Simulation summary

monoclinic TaMo<sub>5</sub>N<sub>6</sub> (space group C2/m, No. 12), ε<sub>biax</sub> = +2% in the (001) plane by LDA -> lattice parameter a 14.97 Å, b-axis lattice constant 2.886 Å, unit cell dimension c 5.575 Å, density 10.27 g/cm³, mean nearest-neighbour (NN) spacing 2.158 Å, smallest first-neighbour distance of nitrogen 2.148 Å
orthorhombic BaPbZnO<sub>3</sub> (space group Imm2, No. 44), at a pressure of 2.5 GPa by PBEsol -> lattice parameter a 3.494 Å, b-axis lattice constant 4.187 Å, unit cell dimension c 13.16 Å, density 7.900 g/cm³, mean nearest-neighbour (NN) spacing 2.157 Å, mean distance d<sub>avg</sub> of the 4 nearest atoms from the Zn site 2.010 Å
NbN (space group Fm-3m) by LDA -> lattice parameter a 4.357 Å, density 8.585 g/cm³, mean nearest-neighbour (NN) spacing 2.179 Å; vs expt.: a = 4.39 Å (δ, cubic), density = 8.47 g/cm³ (cubic, 298 K)
Ge2Y2Te5 (space group P-3m1), +1.5% biaxial strain in the (0001) plane by rev-vdW-DF2 -> lattice parameter a 4.360 Å, unit cell dimension c 17.23 Å, density 5.626 g/cm³, mean nearest-neighbour (NN) spacing 3.005 Å, smallest first-neighbour distance of germanium 3.015 Å, d<sub>max</sub> from Ge to its first coordination shell 3.046 Å
orthorhombic WMoN<sub>2</sub> (space group Pmm2, No. 25), uniaxial strain ε = -2% along [100] by r2SCAN -> lattice parameter a 2.802 Å, b-axis lattice constant 2.889 Å, unit cell dimension c 4.982 Å, density 12.68 g/cm³, mean nearest-neighbour (NN) spacing 2.168 Å, smallest first-neighbour distance of nitrogen 2.158 Å
monoclinic Ta<sub>2</sub>NbCN<sub>2</sub> (space group Pm, No. 6) by PBEsol -> lattice parameter a 5.172 Å, b-axis lattice constant 2.908 Å, unit cell dimension c 5.253 Å, density 11.94 g/cm³, mean nearest-neighbour (NN) spacing 2.083 Å, β angle of the conventional unit cell 119.4 degrees
hexagonal V<sub>4</sub>CP<sub>2</sub> (space group P-62m, No. 189), uniaxial strain ε = -4.5% along [11-20] by PBE -> lattice parameter a 9.513 Å, unit cell dimension c 3.206 Å, density 5.673 g/cm³, mean nearest-neighbour (NN) spacing 2.111 Å, smallest first-neighbour distance of carbon 1.973 Å, d<sub>max</sub> from C to its first coordination shell 2.103 Å; vs expt.: unstrained V4CP2 (P-62m): a = 9.567, c = 3.166 Å (X-ray diffraction)
K2Na3Ag3Se4 (space group Cm), -1% biaxial strain in the (001) plane by PBE -> lattice parameter a 17.45 Å, b-axis lattice constant 4.593 Å, unit cell dimension c 9.848 Å, density 3.804 g/cm³, mean nearest-neighbour (NN) spacing 2.765 Å, smallest first-neighbour distance of selenium 2.487 Å